{"formula": "M'-TaYO₄", "sg": "P2/c, No. 13", "xc": "SCAN", "calculated band gap E_g [eV]": 4.57, "experiment": "optical gap = 5.1 eV (at an unstated temperature, from absorption and luminescence, on a powder)"}
{"formula": "ZrSeS", "sg": "P3m1, No. 156", "case": "cell and ions relaxed in r2SCAN+rVV10", "xc": "CAM-B3LYP", "calculated band gap E_g [eV]": 3.84, "experiment": "ZrSeS (alloy, P-3m1): band gap = 1.32 eV (optical absorption)"}
{"formula": "PdI₂O₆", "sg": "Pbca, No. 61", "case": "cell and ions relaxed in r2SCAN+rVV10", "xc": "G₀W₀@r²SCAN, plus r²SCAN's shift by spin-orbit coupling", "calculated band gap E_g [eV]": 2.75}
{"formula": "NaSb", "sg": "P2₁/c, No. 14", "case": "cell and ions relaxed in r2SCAN+rVV10", "xc": "HSE06 with spin-orbit coupling", "calculated band gap E_g [eV]": 0.89, "experiment": "band gap = 0.82 eV"}
{"formula": "KB₆", "sg": "Pm3̄m, No. 221", "xc": "SCAN", "calculated band gap E_g [eV]": 0.00}
{"formula": "RbSb", "sg": "P2₁2₁2₁, No. 19", "case": "cell and ions relaxed in r2SCAN+rVV10", "xc": "G₀W₀@r²SCAN", "calculated band gap E_g [eV]": 1.54, "experiment": "band gap = 0.88 eV"}
{"formula": "CdTl₄I₆", "sg": "P4/mnc, No. 128", "case": "cell and ions relaxed in r2SCAN+rVV10", "xc": "PBEsol with ACBN0's U's", "calculated band gap E_g [eV]": 2.51, "experiment": "band gap = 2.8 eV (direct)"}
{"formula": "K3Ta2AsS11", "sg": "Cc", "case": "on the r2SCAN structure", "xc": "r²SCAN+DMFT at 600 K with a fixed double counting, paramagnetic", "calculated band gap E_g [eV]": 2.60, "experiment": "optical gap = 2.21 eV (powder, electronic absorption spectroscopy)"}
{"formula": "Mn2Al3Si3O11(OH)3", "sg": "P21/m", "xc": "r²SCAN+D4", "calculated band gap E_g [eV]": 3.73}
{"formula": "CaAl₂Si₂O₇(OH)₂·H₂O", "sg": "Cmcm, No. 63", "xc": "HSEsol", "calculated band gap E_g [eV]": 7.22}
{"formula": "demicheleite-(Cl) (BiSCl)", "case": "cell and ions relaxed in r2SCAN+rVV10", "xc": "r²SCANh", "calculated band gap E_g [eV]": 2.66, "experiment": "band gap = 1.9 eV (powder)"}
{"formula": "zhangpeishanite (BaClF)", "xc": "r2SCAN", "calculated band gap E_g [eV]": 5.95}
{"formula": "GdAlO3 perovskite", "sg": "Pnma", "xc": "vdW-DF2", "calculated band gap E_g [eV]": 2.96, "experiment": "optical gap = 7.08 eV (host exciton energy)"}
{"formula": "orthorhombic GeS₂", "sg": "Fdd2, No. 43", "xc": "HSE06+D3", "calculated band gap E_g [eV]": 3.56, "experiment": "GeS2 (amorphous): optical gap = 3.15 eV"}
{"formula": "cubic PbCsCl₃", "xc": "rVV10", "calculated band gap E_g [eV]": 2.00}
{"formula": "spinel CdFe2O4", "sg": "Fd-3m", "case": "on the r2SCAN+U structure", "xc": "r²SCAN+DMFT at 600 K, paramagnetic", "calculated band gap E_g [eV]": 3.30, "experiment": "band gap = 2.3 eV (n-type)"}